Calculated properties

BaSrZr2O6 in I4mm / hybrid DFT (HSE06) / calculated least direct gap: 4.78 eV
rhombohedral Bi2Sb2Te3Se3 in No. 160 / hybrid DFT (HSE06) / calculated least direct gap: 0.56 eV
CsLiSe in P4/nmm / hybrid DFT (HSE06) / calculated least direct gap: 3.37 eV
cubic CsAlO2 in No. 227 / hybrid DFT (HSE06) / calculated least direct gap: 6.23 eV
trigonal ZnS2O6F2 in No. 147 / hybrid DFT (HSE06) / calculated least direct gap: 8.06 eV
orthorhombic SrB4O7 in No. 31 / hybrid DFT (HSE06) / calculated least direct gap: 9.56 eV / calculated band gap with spin-orbit coupling: 9.18 eV / density: 4.02 g/cm³ / energy above competing phases: -6 meV/atom; vs expt.: optical gap 10.33 eV (orthorhombic Pmn21, optical absorption edge), density 4 g/cm³
hexagonal Ca10Si3O12(SO4)3F2 in No. 174 / hybrid DFT (HSE06) / calculated least direct gap: 6.36 eV
hexagonal SiP2O7 in No. 176 / hybrid DFT (HSE06) / calculated least direct gap: 8.22 eV
monoclinic BiSb3S6 in No. 11 / HSE06+D3 / calculated least direct gap: 1.60 eV / calculated band gap with spin-orbit coupling: 1.35 eV / density: 5.50 g/cm³ / energy above competing phases: 2 meV/atom
monoclinic Lu4MnS7 in No. 12 / hybrid DFT (HSE06) / calculated least direct gap: 1.71 eV
monoclinic Ba2Ho(BO3)2Cl in No. 11 / hybrid DFT (HSE06) (remark: 4f levels left out) / calculated least direct gap: 5.98 eV
tetragonal Si3P4 in No. 121 / hybrid DFT (HSE06) / calculated least direct gap: 1.29 eV
monoclinic BaSn2Cl6 in No. 12 / HSE06+D3 / calculated least direct gap: 3.93 eV / calculated band gap with spin-orbit coupling: 3.86 eV / density: 3.65 g/cm³ / energy above competing phases: 55 meV/atom
Al2MoO6 in P42/mnm / hybrid DFT (HSE06) / calculated least direct gap: 2.21 eV / calculated band gap with spin-orbit coupling: 2.21 eV
chalcopyrite MgSnSb2 / hybrid DFT (HSE06) / calculated least direct gap: 1.03 eV / calculated band gap with spin-orbit coupling: 0.81 eV
RbO3 in P21 / hybrid DFT (HSE06) / calculated least direct gap: 3.39 eV
monoclinic CuIn2AsTe2 in No. 9 / hybrid DFT (HSE06) / calculated least direct gap: 0.70 eV / calculated band gap with spin-orbit coupling: 0.53 eV
SrHf4N6 in Cmcm / r2SCANh / calculated least direct gap: 1.46 eV / calculated band gap with spin-orbit coupling: 1.45 eV / density: 10.26 g/cm³ / energy above competing phases: -42 meV/atom
orthorhombic La3GaO6 in No. 36 / hybrid DFT (HSE06) / calculated least direct gap: 5.65 eV / calculated band gap with spin-orbit coupling: 5.50 eV / density: 6.15 g/cm³ / energy above competing phases: 2 meV/atom
orthorhombic SO2 in No. 41 / hybrid DFT (HSE06) / calculated least direct gap: 4.87 eV
monoclinic Gd2ZrO5 in No. 14 / hybrid DFT (HSE06) / calculated least direct gap: 5.48 eV / calculated band gap with spin-orbit coupling: 5.48 eV
tetragonal AgAlSiSe4 in No. 82 / hybrid DFT (HSE06) / calculated least direct gap: 3.28 eV
monoclinic Rb2ZrTe3 in No. 14 / hybrid DFT (HSE06) / calculated least direct gap: 0.81 eV / calculated band gap with spin-orbit coupling: 0.68 eV
monoclinic Mg8ZnN6 in No. 12 / hybrid DFT (HSE06) / calculated least direct gap: 2.38 eV
Ba3Zr2S7 in I4/mmm / hybrid DFT (HSE06) / calculated least direct gap: 1.61 eV / calculated band gap with spin-orbit coupling: 1.27 eV; vs expt.: Ba3Zr2S7 (P42/mnm): band gap 1.28 eV (single crystal, 295 K, photoluminescence peak)
orthorhombic BaYCuS3 in No. 63 / DFT (r2SCAN) / calculated least direct gap: 1.59 eV
ZrS3 in P21/m / hybrid DFT (HSE06) / calculated least direct gap: 2.06 eV; vs expt.: smallest direct gap 2.57 eV (ZrSe3 type, single crystal, E perpendicular to b, optical absorption)
tetragonal MgIn2GeN4 in No. 121 / hybrid DFT (HSE06) / calculated least direct gap: 1.95 eV / calculated band gap with spin-orbit coupling: 1.94 eV
rhombohedral PbSb2Te4 in No. 166 / r2SCAN+rVV10 / calculated least direct gap: 0.47 eV
Hf2ON2 in P1 / hybrid DFT (HSE06) / calculated least direct gap: 3.27 eV / calculated band gap with spin-orbit coupling: 3.05 eV
monoclinic Sn2Nb2O7 in No. 12 / r2SCANh / calculated least direct gap: 2.74 eV / calculated band gap with spin-orbit coupling: 2.52 eV / density: 5.69 g/cm³ / energy above competing phases: 110 meV/atom; vs expt.: Sn2Nb2O7 (pyrochlore, Fd-3m): band gap 2.4 eV
monoclinic Zn2Sn2AsP3 in No. 5 / hybrid DFT (HSE06) / calculated least direct gap: 1.40 eV / calculated band gap with spin-orbit coupling: 1.36 eV